In experiments on unstrained Si (Fd-3m), the volume is 20.02 Å³/atom (298 K, diffraction).
Task: estimate the spline MEAM (force field) result for R8 Si (-1% isotropic strain within the (0001) plane) (remark: doubtful: this method may have relaxed the cell to another structure than the given one).
Answer: volume per atom 17.0 A^3/atom

Q: What does DFT (PBE) give for hexagonal Cr$_3$Zr$_6$Hf$_4$Ge in P6$_3$/mmc?
A: The largest on-site spin moment is 1.430 Bohr magnetons.

Task: estimate the DFT (r2SCAN) result for cubic OsMgBa$_2$O$_6$ in Fm$\bar{3}$m (at 3 GPa).
Answer: magnetic moment per atom 0.20 μ_B/atom

Task: estimate the DFT (PBEsol) result for orthorhombic Ni$_4$PtPdFe$_2$ in Pmm2.
Answer: volume per atom 11.9 A^3/atom

Q: What does DFT (r2SCAN) give for monoclinic HgNBr in P2$_1$/c (at 4 GPa)?
A: The hole effective mass (harmonic mean over directions) is 0.418 m_e.

Q: What does DFT (PBEsol) give for trigonal Sn$_8$Ag$_3$Au$_5$ in P$\bar{3}$m1?
A: The density of electronic states g(E) within roughly 0.4 eV on either side of the Fermi level is 0.355 states/eV per atom.

Task: estimate the DFT (PBE) result for trigonal WNbS$_3$Te in P3m1 (-1.5% isotropic strain within the (0001) plane).
Answer: density of electronic states g(E) within roughly 0.2 eV on either side of the Fermi level 0.482 states/eV per atom

Task: estimate the DFT (PBE) result for monoclinic GaFe$_2$Sb in P2$_1$ (-1.6% isotropic strain within the (001) plane).
Answer: lattice parameter a 4.786 angstrom, lattice constant b 4.847 angstrom, unit-cell parameter c 4.964 angstrom, crystallographic density D$_x$ 8.745 g/cc, mean distance to the closest neighbouring atom 2.491 angstrom and distance from antimony to the closest atom in its first coordination shell 2.517 angstrom

Task: estimate the MS2 result for monoclinic NiIr$_2$CoSi$_4$ in Pm.
Answer: density of electronic states g(E) within roughly 0.2 eV on either side of the Fermi level 0.289 states/eV per atom

Task: estimate the DFT (PBE) result for cubic Ni$_3$CoSi$_8$ in Pm$\bar{3}$m.
Answer: lattice parameter a 5.407 angstrom, crystallographic density D$_x$ 4.828 g/cc and mean distance to the closest neighbouring atom 2.329 angstrom

Experiment gives unstrained C (diamond, Fd-3m) a band gap of 5.5 eV (298 K).
Task: estimate the non-SCC DFTB (tight binding) result for C in Fd-3m (-1% uniaxial strain along [001]).
Answer: calculated energy gap 7.52 eV

Task: estimate the HSE06@PBE result for orthorhombic GeSi$_3$ in Pmn2$_1$.
Answer: calculated energy gap 1.10 eV

Q: What does DFT (PBEsol) give for monoclinic MoNbW$_2$Ge$_2$Si$_6$ in Pm ((001) in-plane biaxial strain of +2%, no out-of-plane cell relaxation)?
A: The density of electronic states g(E) within roughly 0.4 eV on either side of the Fermi level is 0.244 states/eV per atom, the total energy per atom referenced to zero strain is 16.36 meV per atom and the half-trace of the in-plane stress tensor (compression negative) is 9.030 GPa.

In experiments on Pb2Au (I4/mcm), the band gap is 0 eV (a metal, no gap).
Q: What does DFT (r2SCAN) give for Pb2Au in I4/mcm?
A: The calculated energy gap is 0.00 eV.

Task: estimate the DFT (LDA) result for cubic K$_2$SeBr$_6$ in Fm$\bar{3}$m (at 2 GPa).
Answer: softest optical mode frequency at q = 0 (negative if unstable) -37.52 cm-1

Task: estimate the DFT (r2SCAN) result for orthorhombic NiPtSi$_2$ in Pmn2$_1$.
Answer: density of electronic states g(E) within roughly 0.2 eV on either side of the Fermi level 0.270 states/eV per atom

Q: What does DFT (LDA) give for CuPt-ordered In$_2$PAs in R3m (remark: without LO-TO splitting)?
A: The top zone-centre optical mode is 311 cm-1.

Task: estimate the DFT (LDA) result for cubic Ga$_2$MnO$_4$ in Fd$\bar{3}$m.
Answer: magnetic moment per atom 0.00 μ_B/atom

Q: What does GW (G₀W₀@LDA) give for hexagonal CuH in P6$_3$mc?
A: The calculated energy gap is 1.03 eV.

Task: estimate the CHGNet 0.3.0 (machine-learned potential) result for B2 AlCo.
Answer: volume per atom 11.6 A^3/atom

In the lab, unstrained GaN (2H, P63mc) shows a static permittivity of 8.9.
Task: estimate the DFT (PBEsol) result for hexagonal GaN ((11$\bar{2}$0) in-plane biaxial strain of +3.6%, no out-of-plane cell relaxation) (remark: doubtful).
Answer: ε$_s$ 11.9

Q: What does SevenNet-l3i5 (machine-learned potential) give for tetragonal MgBa$_3$P$_2$O in P4/mmm?
A: The softest optical mode frequency at q = 0 (negative if unstable) is -118.0 cm-1.

Q: What does DFT (LDA) give for trigonal Mo$_2$W$_2$Se$_3$Te$_5$ in P3m1 (uniaxially strained by +2% along [0001], zero transverse strain) (remark: doubtful)?
A: The effective mass of electrons is 0.46 m_e.

Q: What does DFT (PBEsol) give for orthorhombic BaBC$_7$ in Amm2?
A: The formation energy is -0.15 eV atom⁻¹.

In experiments on NiNaO2 (monoclinic Jahn-Teller distorted layered structure, C2/m), the ordered moment is 1 μB (powder, for Ni, neutron diffraction).
Q: What does PBE+U give for orthorhombic NiNaO$_2$ in Cmcm (ferromagnetically ordered)?
A: The largest on-site spin moment is 1.203 Bohr magnetons.

Q: What does r²SCAN+rVV10 give for CaH2 in Fm-3m?
A: The softest optical mode frequency at q = 0 (negative if unstable) is 696.0 cm-1.

Task: estimate the hybrid DFT (HSE06) result for Ge2Bi2Te5 in Cm (+3% biaxial strain in the (010) plane).
Answer: calculated energy gap 0.52 eV

Task: estimate the DFT (PBEsol) result for tetragonal GaAlAs$_2$ in P$\bar{4}$m2 ((001) in-plane biaxial strain of +1.6%, no out-of-plane cell relaxation) (remark: without LO-TO splitting).
Answer: top zone-centre optical mode 371 cm-1

Q: What does PET-OMAD-S+D3(BJ) (machine-learned potential) give for Sn3Ge3N8 in P-6?
A: The second-order elastic constant C$_{44}$ is 51.59 GPa, the Poisson's ratio ν$_H$ in the Hill approximation is 0.260, the hardness (Vickers, empirical estimate) is 8.585 GPa, the aggregate compressional wave velocity V$_P$ is 5.425 km s⁻¹, the polycrystalline shear wave velocity is 3.092 km s⁻¹ and the elastic-constant Debye temperature T$_D$ is 427.8 K.

Task: estimate the DFT (LDA) result for rhombohedral CuNi$_2$Co$_2$ in R3m (+0.75% isotropic strain within the (0001) plane).
Answer: density of electronic states g(E) within roughly 0.2 eV on either side of the Fermi level 1.053 states/eV per atom, spin polarization near the Fermi level -68.36 %, largest on-site spin moment 1.628 Bohr magnetons and total energy per atom referenced to zero strain 1.428 meV per atom

Q: What does revPBE give for InAl5P6 in Cm?
A: The hole effective mass (harmonic mean over directions) is 0.422 m_e.

Q: What does DFT (r2SCAN) give for hexagonal Gd2O3 in P-3m1 (remark: doubtful: it includes the strain energy of another functional's geometry)?
A: The relative total energy (Ia$\bar{3}$ phase taken as zero) is 30.56 meV per atom.